DFT results

beta-O7Si2Y2(110) slab, 10.8-Å-thick slab / PBE / γ_surf 0.91 J m-2
beta-Ge3N4, neutral N-site vacancy (site 2 of 2), nitrogen-rich, 28 atoms/cell / PBE (remark: doubtful: it includes the strain energy of another functional's geometry) / ΔE_f 2.09 eV
Hg3SeTe2(11-20) slab [P3m1], 9.0-Å-thick slab / PBEsol / avg. NN distance r_NN 2.689 Å / film thickness (nucleus to nucleus) 7.519 Å / shortest nearest-neighbor distance 2.601 Å
ZrSn3S8 [P2/m], sheet, 2 layers / r²SCAN+rVV10 / calculated VBM–CBM gap 1.08 eV
ordered Ge0.5SiSn0.5C [P3m1], B dopant on a Ge site, 1-in-4 replacement / PET-OMat-S (machine-learned potential) / substitution energy -1.13 eV
MoSi6W2, slab model of the (100) surface, ~12 Å slab cut parallel to {112} of the tetragonal parent structure, with Al occupying the outermost Si sites / PBE / density of states N(E) averaged over approximately E_F ± 0.2 eV 0.553 states/eV per atom
3R-WS2 [R3m] / LDA / E_f -1.02 eV atom⁻¹; vs experiment: WS2 (hexagonal, P63/mmc): formation enthalpy = -0.8962 eV/atom (298 K)
ordered Ge1.5Si1.5N4 [Cc], Sb dopant on a Ge site (site 2 of 3), 1-in-6 replacement / PBEsol (remark: doubtful: the moment doesn't fit the electron count, so bands are partly filled on this k-mesh) / net spin magnetization integrated over the cell 0.845 μB / maximum local spin moment 0.120 μB
GaAlAs2 [Pmc21], neutral Al vacancy, 32-atom cell, from the pure elements / PBE+D3(BJ) (remark: doubtful: it includes the strain energy of another functional's geometry) / ΔE_f 3.90 eV
HfN3TiZr [P3m1], neutral B interstitial, vs. pure elements, 24 atoms/cell / LDA / ΔE_f 5.70 eV
Sn2Ge5Si [R3m], neutral Ge-on-Sn antisite (next to 4 Ge), 32-atom cell, from the pure elements / PET-OMat-S (machine-learned potential) / ΔE_f -0.13 eV
hcp Co [P63/mmc] / LDA (VWN) / net magnetization 1.59 μB/atom; vs experiment: saturation moment per atom = 1.715 μB (single crystal, Magnetic balance from -183 degC up)
ordered Mg0.5Hg0.25Zn0.25O [Amm2] / MACE-MPA-0 (machine-learned potential) / E_f -1.81 eV atom⁻¹
B4CoFeMo4 [P4/m] / PBE / E_f -0.43 eV atom⁻¹
WZ AsGa(10-10) slab, 13.9-Å-thick slab / PBEsol / ionisation energy 4.90 eV; vs experiment: AsGa (F-43m): ionisation energy = 5.47 eV (vacuum-cleaved surface)
IrPtSi2 [P21/m] / PBEsol / E_f -0.80 eV atom⁻¹
Cd4Hg2SSeTe4 [C2] / rSCAN (remark: doubtful: it includes the strain energy of another functional's geometry) / alloy formation enthalpy from the Imm2 parent compounds Cd2HgSTe2 and Cd2HgSeTe2 -0.182 meV/atom
Al2OsRh(110) slab [Fm-3m], 8.4-Å-thick slab / PBEsol / calculated VBM–CBM gap 0.00 eV
Ag3CdLi2 [P-3m1] / LDA (remark: doubtful) / alloy formation enthalpy from the Pm-3m parent compounds AgCd and AgLi -31.17 meV/atom
D019 Al3Y, neutral Y-site vacancy, aluminum-rich, 24 atoms/cell / LDA (remark: doubtful: it includes the strain energy of another functional's geometry) / ΔE_f 1.69 eV
Ge6PbSi5 [Cm] / LDA / V/N 21.8 Å³ per atom
Sn9Se16Cl2 [C2/m], middle pair / r²SCAN+D3(BJ) / calculated maximum bandgap in the neighbourhood of the Fermi energy 0.830 eV / calculated electronic gap between occupied and empty levels 0.000 eV
RhRu3 [P-6m2] / r2SCAN / density of states N(E) averaged over approximately E_F ± 0.4 eV 0.856 states/eV per atom
Al4PdZn [R-3m], neutral Pd antisite on the Zn site, 24 atoms per supercell / WC / density of states N(E) averaged over approximately E_F ± 0.4 eV 0.317 states/eV per atom